The (101) surface of Y3Pt2Ni [P4/mmm] (13.0 Å film) was studied in r2SCAN, where its work function equals 3.57 eV.
Within rev-vdW-DF2, a freestanding sheet of TaSe2 [P-6m2, No. 187] (3 layers thick) (remark: doubtful: the cells may differ in a second way, such as a distortion that only some of them made, so their differences needn't come from the stated change) is found to have a work function of 5.67 eV. As measured, TaSe2 (P63/mmc) has a work function of 5.5 eV (film, 4 layers, in-situ ultraviolet photoemission).
Within LDA, the (001) surface of NbCo [Pnma] (5.0 Å film) is found to have a work function of 3.90 eV.
The (110) surface of Sc4ZrRu5 [P4/mmm] (9.0 Å film) was studied in v2-sregTM, where its work function equals 4.16 eV.
The (101) surface plane of Ga4Cr2Sc [I4/mmm, No. 139] (3.9 Å thick) was studied in r2SCAN+rVV10 (remark: doubtful: the cell's symmetry or starting geometry may have kept it from a lower structure), where its work function equals 4.61 eV.
Within HSE06, a (110) film of MgZrZn2 (about 9 Å thick, with Ag for the outermost Mg) is found to have a work function of 4.04 eV.
Within v2-sregTM, the (110) surface plane of Ta2Ti4C5 [C2/m, No. 12] (4.4 Å thick) is found to have a work function of 3.28 eV.
Within PBEsol, the (010) surface plane of Al3CoTi4 [Cm, No. 8] (4.5 Å thick) is found to have a work function of 3.63 eV.
Within vdW-DF-cx, the (010) surface plane of Nb3TaTi2 [P-1, No. 2] (10.7 Å thick) is found to have a work function of 3.16 eV.
The (001) surface of Co8Al [I4/mmm] (3.5 Å film) was studied in PBEsol, where its work function equals 4.65 eV.
The (10-11) surface plane of AlFe3 [P6_3/mmc, No. 194] (9.0 Å thick) was studied in LDA, where its work function equals 4.03 eV.
The (100) surface plane of Pt2Rh5 [I4/mmm, No. 139] (6.7 Å thick) was studied in PBEsol, where its work function equals 4.85 eV.
Within TM, a (001)-oriented film of RhSb (thickness ~10 Å, Ge replacing the outermost Sb atoms) is found to have a work function of 4.41 eV.
Within PBEsol, the (001) surface plane of Cu6Ni5Rh [P2/m, No. 10] (12.3 Å thick) is found to have a work function of 5.10 eV.
The (10-10) surface plane of Sn2Sc6Si [P-62m, No. 189] (13.3 Å thick) was studied in r2SCAN, where its work function equals 3.62 eV.
The (11-20) surface of Fe2CoNi [R3m] (3.7 Å film) was studied in r2SCAN, where its work function equals 3.95 eV.
Within HSE06, the (0001) surface plane of AlZn2Ca4 [R-3m, No. 166] (8.4 Å thick) is found to have a work function of 2.56 eV.
The (110) surface plane of ZnAgYLa [F-43m, No. 216] (7.7 Å thick) was studied in HSEsol, where its work function equals 3.17 eV.
The (010) surface plane of VS [Pnma, No. 62] (9.5 Å thick) was studied in HSE06, where its work function equals 4.27 eV.
Within HISS, the (110) surface of Zr2RuZn [P4/mmm] (9.2 Å film) is found to have a work function of 4.22 eV.
The (10-10) surface plane of SnRh3 [P6_3/mmc, No. 194] (4.8 Å thick) was studied in HSE06, where its work function equals 4.64 eV.
The (10-10) surface plane of Bi2NiAu [P-3m1, No. 164] (3.8 Å thick) was studied in HSE06 (remark: doubtful), where its work function equals 4.28 eV.
The (311) surface plane of RhSr2 [Fm-3m, No. 225] (10.9 Å thick) was studied in r2SCAN (remark: doubtful: the cells may differ in a second way, such as a distortion that only some of them made, so their differences needn't come from the stated change), where its work function equals 2.47 eV.
Within r2SCAN, the (010) surface plane of Ni3PtFe3Mn [Imm2, No. 44] (9.0 Å thick) is found to have a work function of 4.51 eV.